PET-MAD-S 1.6 (machine-learned potential) predicts that GaIn2P3 (space group #156) has a shear modulus (Hill average) of 35.69 GPa, a Young's modulus (Hill average) of 91.19 GPa, an elastic constant C11 of 120.8 GPa, an elastic constant C12 of 44.67 GPa, an elastic constant C13 of 36.14 GPa and an elastic constant C33 of 139.5 GPa. HSE06@PBE predicts that ordered W0.5Mo0.5Se2 (space group #187) (under biaxial strain of +0.5% in the (0001) plane) has a computed band gap of 1.2 eV. Experimentally, W0.5Mo0.5Se2 (monolayer, P63/mmc) has an optical gap of 1.57 eV (monolayer, 300 K, photoluminescence). PET-OMat-S (machine-learned potential) predicts that B2 ruthenium monosilicide (under biaxial strain of -1% in the (001) plane) has a volume of 12 Å³ per atom. PET-OMat-S (machine-learned potential) predicts that fluorite-type magnesium dihydride has a volume of 9 Å³ per atom. Experimentally, MgH2 (P42/mnm) has a volume of 10.27 Å³/atom (diffraction).